Gd3NbO7(010)/Cu2ZnSnS4(001) heterojunction by r²SCAN+rVV10 with HSE06 band edges (remark: 4f levels left out) -> valence offset (film less substrate) -3.15 eV, conduction offset (film less substrate) -0.216 eV
film of CoAl(100) on TiGe2(111), lattice match 3 by r²SCAN+rVV10 -> work of separation 4.58 J/m², shortest distance across 2.27 Å, contact potential -0.198 eV
Sr(10-10)/Sr3GeO(010) interface by r²SCAN+rVV10 with HSE06 band edges (remark: this method failed a lab check: a barrier's change between two metals on one substrate) -> electron barrier 0.486 eV, hole barrier 0.171 eV
WS2/Mo0.75W0.25S2 vdW heterojunction by r²SCAN+rVV10 -> binding energy 17.9 meV/Å², spacing 3.38 Å, interface dipole -0.0286 eV
film of ZnP2(001) on Ca2Al2O5(010) by r²SCAN+rVV10 -> work of separation 1.09 J/m², shortest distance across 1.93 Å, interface dipole 0.147 eV
TiGe2(001)/trigonal SiO2(10-11) interface, lattice match 2 by r²SCAN+rVV10 with HSE06 band edges (remark: this method failed a lab check: a barrier's change between two metals on one substrate) -> electron barrier 3.67 eV, hole barrier 4.20 eV
a-Ti0.8La0.2O1.63N0.18 gate dielectric on 4H-SiC by r²SCAN with hybrid band edges (remark: a learned potential made the glass; this method failed a lab check: barrier for electrons) -> electron barrier -0.543 eV
Cu(100)/BiOF(001) interface by r²SCAN+rVV10 with HSE06 band edges (remark: this method failed a lab check: a barrier's change between two metals on one substrate) -> electron barrier 0.607 eV, hole barrier 3.60 eV
film of FeCo(110) on RbLuS2(0001), lattice match 2 by r²SCAN+rVV10 (remark: this method failed a lab check: work of separation) -> work of separation 0.448 J/m²
Cd on GaSb(110) by r²SCAN with HSE06 band edges (remark: this method failed a lab check: a barrier's change between two contacts on one III–V crystal; this method failed a lab check: a barrier's change between two nitrides or other such compounds on Si or Ge) -> electron barrier 0.526 eV, hole barrier 0.0111 eV
Sr0.5Pb0.5ZrO3/BaZrO3 heterojunction on a (001) BaZrO3 substrate by a dielectric-dependent hybrid + spin-orbit coupling (remark: this method failed a lab check: barrier for electrons) -> electron barrier from the first layer into the second -0.183 eV
Mn2AlB2 MAB phase in Cmmm by rev-vdW-DF2 -> volume 9.0 Å³/atom; vs experimental value: volume = 9.35 Å³/atom (diffraction)
HfSSe on PtTe2 by r²SCAN+rVV10 with HSE06 band edges (remark: unreliable, as it has next to no gap; this method failed a lab check: barrier for holes) -> hole barrier from the lower sheet into the upper 1.40 eV
Fd-3m MgAl2O4(110) on Fm-3m MgSe(100) by r²SCAN+rVV10 -> work of separation 1.18 J/m², shortest distance across 1.94 Å, interface dipole -0.255 eV
ThCl4(101)/CaIn2P2(0001) heterojunction by r²SCAN+rVV10 with HSE06 band edges -> valence offset (film less substrate) -4.04 eV, conduction offset (film less substrate) -0.0981 eV
film of Mo3Ge(100) on YMg(100) by r²SCAN+rVV10 -> work of separation 2.94 J/m², shortest distance across 2.69 Å, contact potential 1.03 eV